According to PBE+D4, NaCsH₂O₂ (space group #6) has a cell volume per atom of 19.0 Å^3/atom.
At the r2SCAN level, a Hg substitutional on Li (Hg_Li) (site 1 of 2) in WSnLi₂O₆ (space group #146) (substitution level 1/8) shows a cell parameter a of 5.215 Å, a unit-cell edge length c of 13.77 Å, an avg. dopant–NN distance (3 neighbors) of 2.188 Å and a relative variation of the volume per atom of 3.863 %.
At the PW91 level, the (001) surface of Ga2Ge2O7 (space group C2/c) (13.9 Å film) shows a theoretical band gap E_g of 2.70 eV.
At the r2SCAN level, a neutral Sr monovacancy (V_Sr) in cubic TiSrO₃ (40-atom supercell, referenced to the pure elements) shows an E_form of 9.58 eV.
At the MACE-MPA-0 (machine-learned potential) level, a NbHfCN(112̄0) slab (space group #160) (7.9 Å thick layer) shows a surface energy of 2.54 J/m2.
According to PBE, the (001) surface of TiVSi4 (space group P2/c) (8.7 Å film) has a N(E) within ~0.2 eV of E_F of 0.579 states/eV per atom.
According to PBE+D3(BJ), a 2D form of VHfS₄ (space group #10) (1 monolayer) has a net magnetic moment μ of 0.17 μ_B/atom.
According to PET-OMAD-S (machine-learned potential), a Ga₅P₂As₃(112̄0) slab (space group #160) (8.0 Å thick layer) has a surface energy of 0.71 J/m2.
At the r2SCAN level, a vanadium substitutional on Ru in SnRuSr₂O₆ (space group #87) (substitution level 1/4) shows a N(E) within ~0.4 eV of E_F of 0.208 states/eV per atom, a DOS spin polarization near E_F of -61.15 %, a total spin moment per cell of 6.797 μ_B and a highest spin magnetic moment among all atomic sites of 1.137 μ_B.
At the PET-MAD-S 1.6+D3(BJ) (machine-learned potential) level, a HgCdS₂(100) slab (space group #31) (8.5 Å thick layer) shows a surface energy of 0.43 J/m2.
At the PET-OMat-S (machine-learned potential) level, NbTaTi₂Si₂Ge₂ (space group #25) shows a cell volume per atom of 16.0 Å^3/atom.
At the LDA level, a 2D form of WS₂ (space group #194) (1 monolayer) shows an IP of 5.94 eV. In the lab, WS2 (R3m) shows an ionisation energy of 5.74 eV (film, 1 layer).
At the r2SCAN level, Na₂BrF (space group #123) shows an orientationally averaged effective hole mass (harmonic average) of 1.327 m₀ and an enthalpy of mixing ΔH_mix from the Fm3̄m end members NaF and NaBr of 228.2 meV/atom.
At the revTPSS level, the (010) surface of In3AlAs4 (space group Cm) (8.4 Å film) shows a CBM depth below vacuum of 3.93 eV.
At the r2SCAN+D3(BJ) level, WMoS2Se2 (space group Pm) shows an orientationally averaged effective hole mass (harmonic average) of 0.798 m₀.
According to SevenNet-l3i5 (machine-learned potential), AlSc₂GaO₆ (space group #146) has a bulk elastic modulus of 176 GPa.